* ordered Si0.5Ge0.5 in P-3m1: PBE+D2 (remark: doubtful: the gap is so narrow that the bands may be crossed or inverted) calculated minimum direct band gap 0.140 eV
* ordered Al0.5In0.5N in R-3m: WC calculated minimum direct band gap 2.116 eV [measured: Al0.5In0.5N (alloy, wurtzite, P63mc): optical gap = 2.56 eV (film, sputtered on sapphire, degenerate n-type 10^20-10^21 cm-3, Burstein-Moss shifted)]
* MoSrS4 in I41/a: HSE06@PBE calculated minimum direct band gap 1.838 eV
* zinc-blende beryllium selenide: revTPSS calculated minimum direct band gap 4.581 eV [measured: smallest direct gap = 5.5 eV (zincblende, direct gap at zone centre)]
* beta-beryllia, +0.75% shear, axes [100] and [001]: HSE calculated minimum direct band gap 9.141 eV [measured: unstrained BeO (wurtzite, P63mc): band gap = 10.6 eV]
* rock-salt calcium telluride, at 1 GPa: HSE06@PBE calculated minimum direct band gap 3.520 eV
* antifluorite lithium selenide in Fm-3m, +2% uniaxial deformation along [111], cell otherwise fixed: HSE06@PBE calculated minimum direct band gap 4.274 eV
* rock-salt barium selenide in Fm-3m, at 2 GPa: GGA-PBE calculated minimum direct band gap 2.032 eV [measured: BaSe (NaCl type, Fm-3m) at ambient pressure: smallest direct gap = 3.66 eV (single crystal, 2 K, direct gap at X point)]
* In3NP2 in P3m1: B3LYP calculated minimum direct band gap 0.433 eV
* Li2CaGeO4 (lithium calcium germanate) in I-42m, (001) in-plane biaxial strain of +3%: PBEsol+D3 calculated minimum direct band gap 4.154 eV
* NaCl (table salt): GGA-PBEsol calculated minimum direct band gap 5.018 eV [measured: band gap = 8.97 eV]
* CaSiO3 (calcium metasilicate) in R-3c: HSE06@PBE calculated minimum direct band gap 5.606 eV
* tetragonal PTO: LDA calculated minimum direct band gap 1.771 eV
* Zn2MgO3 in I-4m2, +2% biaxial (100) strain at constant perpendicular cell length: HSE06@PBE calculated minimum direct band gap 3.075 eV [measured: Zn2MgO3 (alloy, P63mc): band gap = 3.99 eV (film, optical transmission)]
* PbCdSe2 in P-4m2: LDA calculated minimum direct band gap 0.978 eV
* LiBSiO4 in I-4: HSEsol calculated minimum direct band gap 8.899 eV
* La2O2Se (lanthanum oxyselenide) in P-3m1, +2.25% uniaxial deformation along [0001], cell otherwise fixed: HSE06@PBE calculated minimum direct band gap 3.789 eV
* BeZnS2 in P3m1, +1% uniaxial strain along [0001]: GGA-PBEsol calculated minimum direct band gap 3.047 eV
* InN (indium(III) nitride), at 6 GPa: r²SCAN calculated minimum direct band gap 0.197 eV [measured: InN (P63mc) at ambient pressure: band gap = 0.7 eV (approximate)]
* beta-cristobalite silicon dioxide in I-42d, at 2 GPa: HSE06@PBE calculated minimum direct band gap 8.045 eV [measured: SiO2 (P42/mnm) at ambient pressure: optical gap = 8.75 eV (single crystal, 290 K, optical absorption threshold)]
* ordered AlP0.5As0.5 in P3m1, (0001) in-plane biaxial strain of +2.4%: LDA calculated minimum direct band gap 1.496 eV
* rock-salt calcium sulphide in Fm-3m, -1.2% axial strain in the [001] direction: HSE06@PBE calculated minimum direct band gap 4.368 eV [measured: unstrained CaS (Fm-3m): smallest direct gap = 5.34 eV]
* rock-salt scandium mononitride, at 6 GPa: r²SCAN calculated minimum direct band gap 1.260 eV [measured: ScN (rock-salt, Fm-3m) at ambient pressure: smallest direct gap = 2.1 eV]
* rock-salt lead(II) selenide, -3% axial strain in the [001] direction: GW (G₀W₀@PBE) calculated minimum direct band gap 0.465 eV [measured: unstrained PbSe (rocksalt, Fm-3m): smallest direct gap = 0.29 eV (300 K)]